| Compound | Symmetry | System | Method | Remark | Result | experiment |
|---|---|---|---|---|---|---|
| Zr3AlN | Cmcm | +3% uniaxial strain along [001] | r²SCAN | - | a-axis length 3.349 angstrom; b 11.45 angstrom; lattice parameter c 9.257 angstrom; crystallographic density D_x 5.887 g/cm³; mean NN distance 2.403 angstrom; minimum first-shell coordination distance d_min of Zr 2.249 angstrom | Zr3AlN (Cmcm): a = 3.369, b = 11.498, c = 8.982 Å (single crystal, single-crystal X-ray diffraction, on the paper's own axes) |
| ScFe2AlO6 | P4/mmm | - | GGA-PBEsol | - | electronic DOS in a window of about ±0.2 eV centered on the Fermi energy 0.472 states/eV per atom; spin polarization near E_F -36.60 %; maximum site-projected spin moment 2.184 μB | - |
| Nb8In | I4/mmm | - | GGA-PBEsol | - | electronic DOS in a window of about ±0.2 eV centered on the Fermi energy 1.048 states/eV per atom; G_Hill 42.40 GPa; Hill Young's modulus E_H 117.5 GPa; C11 210.1 GPa; C12 166.1 GPa; C13 132.7 GPa | - |
| Ru2PtAl3 | P4/mmm | - | GGA-PBEsol | - | electronic DOS in a window of about ±0.2 eV centered on the Fermi energy 0.497 states/eV per atom; G_Hill 101.0 GPa; Hill Young's modulus E_H 261.7 GPa; C11 309.1 GPa; C12 180.0 GPa; C13 146.9 GPa | - |
| monoclinic C5H13Cl3N2Cd | No. 4 | - | LDA | doubtful: it includes the strain energy of another functional's geometry | formation energy -0.48 eV/atom | - |
| Rb2CaMgSb2 | P-4m2 | - | LDA | doubtful | orientationally averaged effective hole mass (harmonic average) 0.807 m0 | - |
| trigonal Nb2CSe2 | No. 164 | - | optB88-vdW | - | theoretical band-gap energy 0.00 eV | - |
| Ga6AlP3As4 | Imm2 | - | vdW-DF2 | doubtful: the gap is so narrow that the bands may be crossed or inverted | theoretical minimum direct band gap 0.086 eV | - |
| SrPb2Se3 | Immm | - | r²SCAN | - | electron band mass 0.22 m0 | - |
| tetragonal Al5AgCu4 | No. 123 | on the lattice of Cu4NiAl5 | GGA-PBEsol | - | theoretical band-gap energy 0.00 eV | - |
| La2AsTe | P63/mmc | - | MACE-MPA-0 (machine-learned potential) | - | bulk modulus B 55 GPa | - |
| monoclinic SnSTe | No. 11 | - | HSE03+SOC | doubtful: it includes the strain energy of another functional's geometry | relative energy E_rel (reference: P2/m structure) 11.27 meV/atom | - |
| trigonal Al3Sr3Si2SbO14 | No. 150 | -0.75% biaxial strain in the (0001) plane | HSE06 | - | a-axis length 8.165 angstrom; lattice parameter c 5.047 angstrom; crystallographic density D_x 4.250 g/cm³; mean NN distance 1.809 angstrom; minimum first-shell coordination distance d_min of Sb 1.974 angstrom; maximum first-shell bond length around antimony 1.974 angstrom | - |
| hexagonal Pb2RhHf6 | No. 189 | +1% uniaxial strain along [0001] | PBEsol+DMFT | - | maximum long-time d-shell magnetic moment in the paramagnetic phase 0.030 μB; highest instantaneous on-site magnetic moment of the d electrons 1.256 μB; quasi-particle mass in units of the bare band mass 1.006 | - |
| hexagonal SnPd3 | No. 194 | - | r²SCAN | - | atomic volume 16.1 A^3/atom | SnPd3 (Pm-3m): volume = 15.71 Å³/atom (diffraction) |
| spinel cadmium gallium oxide | No. 227 | at 4 GPa | WC | - | ν_H 0.374; longitudinal sound velocity v_l (polycrystalline) 6.201 km/s; transverse sound velocity v_t of the polycrystalline aggregate 2.783 km/s; θ_D from elastic constants 415.5 K | - |
| triclinic C10H10O4S2 | No. 2 | at 2 GPa | HSE06+D3 | - | a-axis length 5.207 angstrom; b 6.639 angstrom; lattice parameter c 7.237 angstrom; crystallographic density D_x 1.830 g/cm³; mean NN distance 1.171 angstrom; minimum first-shell coordination distance d_min of H 1.017 angstrom | C10H10O4S2 (P-1): a = 5.563, b = 6.931, c = 7.617 Å (single crystal, 296 K, single-crystal X-ray diffraction, on the paper's own axes) |
| tetragonal HfBa2GeO6 | No. 123 | - | r²SCAN | - | electron band mass 0.32 m0 | - |
| TlAgMnSnI6 | R3 | - | TASK | - | net spin moment 0.50 Bohr magnetons per atom | - |
| BaSrFe2O6 | P4/mmm | spins up-up-down | r²SCAN | doubtful | energy difference E − E(ferromagnetic start) 29.24 meV per Fe atom | - |
| orthorhombic copper cadmium germanium selenide | No. 42 | - | B3PW91 | - | theoretical band-gap energy 1.19 eV | Cu2CdGeSe4 (I-42m): band gap = 1.29 eV (300 K) |
| tetragonal Ga2Au2Sr | No. 129 | - | N12 | - | electronic DOS in a window of about ±0.2 eV centered on the Fermi energy 0.441 states/eV per atom | - |
| rhombohedral Zn5Be2S7 | No. 160 | - | HISS | - | theoretical minimum direct band gap 4.349 eV; orientationally averaged effective hole mass (harmonic average) 0.547 m0 | - |
| Ga3AlBAs5 | R3m | - | PET-OMAD-S (machine-learned potential) | without LO-TO splitting | maximum zone-center phonon frequency (no LO-TO splitting) 621 1/cm | - |